Computed values

GaTlMg2Li2O6 [C2] (biaxially strained by +1.5% in the (001) plane, cell otherwise fixed) was studied in DD-r2SCANH, where its theoretical band gap E_g equals 4.00 eV. Within PBEsol, Al2ZnHf3 [P4/mmm] is found to have a D(E) averaged from about 0.2 eV below to about 0.2 eV above E_F of 0.804 states/eV per atom, an isotropic shear modulus μ (Hill approximation) of 51.30 GPa, an aggregate Young's modulus Y (VRH) of 134.4 GPa, an elastic tensor component C11 of 165.7 GPa, an elastic tensor component C12 of 96.38 GPa and an elastic tensor component C13 of 96.51 GPa. NaMoTl2F6 [Fm-3m] (+2% biaxial strain in the (111) plane, other dimensions held) was studied in PBEsol, where its net spin moment equals 0.30 μ_B/atom. Rh2CuAl [P4/mmm] was studied in PBEsol, where its V/N equals 12.8 A^3/atom. AlGaO3 [R3c] was studied in r2SCAN (remark: without LO-TO splitting), where its top zone-centre optical mode equals 731 1/cm. Within r2SCAN, K2TlCl3 [Immm] (+1.5% biaxial strain in the (100) plane, other dimensions held) is found to have a lowest zone-center optical phonon frequency (negative if imaginary) of 43.17 1/cm. Within BEEF-vdW, CuAu-ordered CuInS2 [P-4m2] (+0.5% biaxial strain in the (001) plane) is found to have a V/N of 22.4 A^3/atom. As measured, unstrained CuInS2 (I-42d) has a volume of 21.04 Å³/atom (diffraction). Within PBEsol, MgCu2SiS4 [I-42m] is found to have a V/N of 18.3 A^3/atom. In experiments on MgCu2SiS4 (Pmn21), the volume is 18.83 Å³/atom (293 K, diffraction). ZrAuCuSn [Pmmm] was studied in r2SCAN, where its electrical resistivity at 300 K equals 28.2 μΩ·cm. Within LDA (VWN), GaMgP [P4/nmm] is found to have a D(E) averaged from about 0.2 eV below to about 0.2 eV above E_F of 0.378 states/eV per atom. AuNbTiZr [Cmm2] was studied in HSE06, where its V/N equals 18.5 A^3/atom. CsCl-type RuTi (+4.5% [001]/[110] shear strain) was studied in LDA (remark: without LO-TO splitting), where its top zone-centre optical mode equals 249 1/cm. Within PBEsol on HSE06 bands + spin-orbit coupling, chalcopyrite AgAlS2 [I-42d] is found to have a one-third of the trace of the electron mobility tensor at 300 K of 327.8 cm²/(V s), a μ_e in the basal plane at 300 K of 325.6 cm²/(V s) and a c-axis component of the electron mobility tensor at 300 K of 332.2 cm²/(V s). CdBa2O3 [Immm] was studied in PBEsol, where its bulk elastic modulus equals 81 GPa. Zn4Ru6SiGe [C2/m] was studied in PBEsol, where its bulk elastic modulus equals 219 GPa. RhLa2 [R-3m] was studied in MS2 (remark: doubtful: it includes the strain energy of another functional's geometry), where its heat of formation equals -0.46 eV atom⁻¹. Within MACE-MPA-0 (machine-learned potential), chalcopyrite ZnSiAs2 (at a pressure of 2 GPa) (remark: without LO-TO splitting) is found to have a top zone-centre optical mode of 381 1/cm. InZnLaMg [F-43m] was studied in MACE-MPA-0 (machine-learned potential) (remark: without LO-TO splitting), where its top zone-centre optical mode equals 174 1/cm. Pt5Rh [Cmmm] was studied in r2SCAN, where its heat of formation equals -0.01 eV atom⁻¹. GaInPSb [P3m1] was studied in LDA, where its V/N equals 26.1 A^3/atom. Ru2ZrGe [P4/mmm] was studied in r2SCAN, where its V/N equals 15.3 A^3/atom. Within r2SCAN, ScZn2LiO4 [I-42m] is found to have a lowest zone-center optical phonon frequency (negative if imaginary) of 151.8 1/cm, an average high-frequency dielectric constant of 3.667, a long-wavelength refractive index n_∞ averaged over polarisation directions of 1.915 and a signed birefringence (n_ε − n_ω) of 0.032. Hf3S3SeTe2 [P31m] (+3.38% [11-20]/[0001] shear strain) was studied in HSE06+D3(BJ), where its theoretical E_g^dir equals 1.554 eV, its elastic strain energy equals 1.318 meV/atom and its τ equals 0.492 GPa. ZnCu2I4 [I-42m] (+2% uniaxial deformation along [100]) was studied in r2SCAN+D3(BJ)-ATM, where its elastic strain energy equals 0.824 meV/atom and its uniaxial tensile stress (negative in compression) equals 0.440 GPa.